Calculated properties

Crystal  Space group  Theory  Result  measured
Ag2HgSnF8  P2/m  r2SCAN  mean atoms-in-molecules (AIM) charge on Ag 0.84 e; mean atoms-in-molecules (AIM) charge on Hg 1.29 e; mean atoms-in-molecules (AIM) charge on Sn 2.82 e; mean atoms-in-molecules (AIM) charge on F -0.72 e  -
monoclinic Cu$_{2}$Al$_{6}$O$_{17}$B$_{4}$  #8  r2SCAN  stiffness coefficient c$_{46}$ -2.1 GPa  -
CsAgCaCl4  P21/m  r2SCAN+rVV10  effective mass of electrons 0.49 m₀  -
monoclinic C$_{16}$H$_{10}$N$_{4}$O$_{5}$  #15  r2SCAN+rVV10  formation enthalpy -0.2 eV/atom  -
monoclinic BiSI  #11  r2SCAN+rVV10  energy above hull (E$_{hull}$) 33 meV atom⁻¹; cohesive energy 2.83 eV/atom; calculated density 5.86 g/cm³; formation energy per atom including spin-orbit coupling -0.361 eV/atom  BiSI (Pnma): formation enthalpy -0.4204 eV/atom (powder, 298 K, EMF of concentration cells); BiSI (paraelectric phase I, Pnma): density 6.75 g/cm³ (X-ray density)
rhombohedral CsCdN$_{3}$O$_{6}$  #146  r2SCAN  formation enthalpy -0.7 eV/atom  -
monoclinic NiCu$_{2}$GeS$_{4}$  #5  r2SCAN  incompressibility 84 GPa  -
orthorhombic IrFeZr  #74  r2SCAN  orbital-resolved DOS at E$_{F}$ for Zr 4d (eV⁻¹ per Zr atom) 0.50; orbital-resolved DOS at E$_{F}$ for Fe 3d (eV⁻¹ per Fe atom) 0.48; orbital-resolved DOS at E$_{F}$ for Ir 5d (eV⁻¹ per Ir atom) 0.30  -
orthorhombic Cr$_{6}$MgGe$_{6}$  #38  r2SCAN  shear modulus μ 74.1 GPa; tensile modulus 174 GPa; Poisson ratio 0.17; calculated density 6.39 g/cm³; bulk modulus B 86.6 GPa; Ranganathan–Ostoja-Starzewski anisotropy index 0.15  -
triclinic AuPbF$_{4}$  #2  r2SCAN+rVV10  effective mass of electrons 1.70 m₀  -
trigonal Am$_{2}$O$_{2}$Se  #164  r2SCAN  D(E$_{F}$) with spin-orbit interaction 1.09 per eV per atom  -
Sc3Au11  Immm  r2SCAN  Sc 3d PDOS per atom integrated over occupied states 1.8; occupied Sc 3d band center relative to the Fermi level -2.79 eV; Au 5d PDOS per atom integrated over occupied states 9.7; occupied Au 5d band center relative to the Fermi level -4.65 eV  -